r2SCAN+U gives Ni2Al2O5 (space group Pmma) an average volume per atom of 9.4 A^3/atom. r²SCAN predicts that W₂Fe₄MgBa₅KRbO₁₉ (space group P6₃mc) has an average volume per atom of 14.6 A^3/atom. r²SCAN gives Sc₂Sr₂O₅ (space group P2₁/c) an average volume per atom of 14.1 A^3/atom. r²SCAN gives Ni₄La₃ (space group Cmcm) an average volume per atom of 20.1 A^3/atom. r²SCAN gives Fe₁₅Mo₃V₂Zr₂Lu₈ (space group R3̄m) an average volume per atom of 16.3 A^3/atom. r2SCAN+rVV10 gives NaBiO2 (space group R-3m) an average volume per atom of 14.8 A^3/atom. When NaBiO2 (C2/c) is measured, the volume is 15.60 Å³/atom (diffraction). r2SCAN+U gives MgW2O6 (space group C2/c) an average volume per atom of 10.9 A^3/atom. r²SCAN predicts that Zn₂Mn₃Ge₅ (space group Amm2) has an average volume per atom of 17.4 A^3/atom. r²SCAN predicts that TiCaN₂ (space group I4₁/amd) has an average volume per atom of 11.7 A^3/atom. In the lab, TiCaN2 (Pmmn) shows a volume of 13.41 Å³/atom (293 K, diffraction). r2SCAN+rVV10 predicts that RuCr₂S₅ (space group P1̄) has an average volume per atom of 16.4 A^3/atom. r2SCAN+U gives Ir₂MnO₅ (space group P6₃/mmc) an average volume per atom of 11.2 A^3/atom. r²SCAN gives La3SnTe2 (space group P-3m1) an average volume per atom of 35.2 A^3/atom. r²SCAN predicts that W2N3 (space group P63/mcm) has an average volume per atom of 10.8 A^3/atom. r2SCAN+U gives Co₁₃Cu₅O₂₄ (space group P1) an average volume per atom of 9.5 A^3/atom. r²SCAN predicts that magnesium fluoride (space group I4̄2d) has an average volume per atom of 17.1 A^3/atom. Experimentally, MgF2 (P42/mnm) has a volume of 10.73 Å³/atom (diffraction). r²SCAN predicts that Zn₂NiMnHfGe₄ (space group Cm) has an average volume per atom of 17.6 A^3/atom.